Calculated properties

Compound, Symmetry, System, Functional, Remark, Result, measured
beta-anhydrous magnesium chloride, P-3m1, "nanosheet, number of layers: 4", PBE+D3(BJ), -, cleavage energy 0.21 J m⁻², -
kesterite copper zinc tin sulphide, -, -, PBEsol, -, a 5.386 Å; c 10.76 Å, "a = 5.434, c = 10.85 Å (293 K, diffraction)"
Ni3Al4, C2/m, "(001)-oriented surface, film 13.6 angstroms in thickness", BLYP, -, density of electronic states g(E) within roughly 0.2 eV on either side of the Fermi level 0.516 states/eV per atom, -
pyrite-type CdS2, -, "(001)-oriented surface, film 12.6 angstroms in thickness", PBEsol, -, mean NN distance 2.266 Å; film thickness measured between the outermost atomic centers 10.86 Å; min. internuclear distance 2.081 Å, -
HfTaNbC3, P3m1, "neutral C interstitial, 24-atom cell", PBE, -, largest atomic shift in the host crystal 0.333 Å, -
ordered Sc0.25Al0.5In0.25N, Cm, -, PBE, -, cell volume per atom 10.5 Å3/atom, -
3R-InCuO2, -, "(10-10)-oriented surface, film 3.9 angstroms in thickness", PBE, -, mean NN distance 1.880 Å; film thickness measured between the outermost atomic centers 3.135 Å; min. internuclear distance 1.744 Å, -
rutile magnesium difluoride, -, "(001)-oriented surface, film 7.7 angstroms in thickness", PBE, -, calculated E_gap 5.89 eV, bulk MgF2 (P42/mnm): band gap = 12.4 eV (reflectance)
BaSbBr, Fdd2, -, PBEsol, without LO-TO splitting, maximum zone-center phonon frequency (no LO-TO splitting) 113 cm-1, -
MgSc2GeO6, P21/c, "P_O (site 1 of 3), 1-in-24 replacement", LDA, -, total spin moment ms of the cell 1 μB; largest single-site spin moment (m_max) 0.314 μB, -
shandite-type Ni3Sn2S2, R-3m, -, PBEsol, -, cell volume per atom 15.8 Å3/atom, volume = 16.25 Å³/atom (diffraction)
ordered Mg0.5Zn0.5H2O2, P2/m, "nanosheet, number of layers: 2", PBE+D3(BJ), -, calculated E_gap 2.56 eV, -
In2NAs, P3m1, "(11-20)-oriented surface, film 3.9 angstroms in thickness", PBE+D3(BJ), -, calculated lowest direct bandgap 1.394 eV, -
ordered KCl0.6Br0.4, Immm, "(100)-oriented surface, film 4.5 angstroms in thickness", PBEsol, -, electron affinity 1.51 eV, -
AgCu2Sn2, C2/m, "(100)-oriented surface, film 7.7 angstroms in thickness", PBEsol, -, surface energy 0.74 J m⁻², -
HfTa2C3, P-3m1, "(10-10)-oriented surface, film 11.0 angstroms in thickness", WC, doubtful: it includes the strain energy of another functional's geometry, surface energy 4.14 J m⁻², -
Si3C, P-4m2, -, PBEsol, doubtful: the cell and its end members may not have kept one structure, alloy formation energy referenced to the Fd-3m phases of carbon and silicon 235.1 meV/atom, -
In3GaN4, Cm, "(010) surface, 8.6 Å film", SCAN, doubtful: it includes the strain energy of another functional's geometry, surface energy 1.51 J m⁻², -
ordered CsI0.25Br0.75, Pm-3m, -, PBEsol, -, calculated E_gap 4.07 eV, -
ordered K0.5Rb1.5FCl, Pm, -, PBE+D3(BJ), -, cell volume per atom 31.0 Å3/atom, -
CsCl-type MgRh, Pm-3m, -, PBEsol, -, mean Fermi velocity ⟨vF⟩ 5.808 10⁵ m/s, -
BiSbSeTe2, -, "neutral V_Sb (next to 2 Se and 4 Te) in a sheet, 20-atom supercell", LDA, doubtful, total spin moment ms of the cell 0.346 μB; largest single-site spin moment (m_max) 0.104 μB, -
Pd4Se, P-421c, "(001)-oriented surface, film 11.3 angstroms in thickness", r2SCAN, doubtful: it includes the strain energy of another functional's geometry, surface energy 1.25 J m⁻², -
ZrV2O6H2, P-3m1, -, PBE+D3(BJ), -, effective mass of electrons 1.54 mₑ, -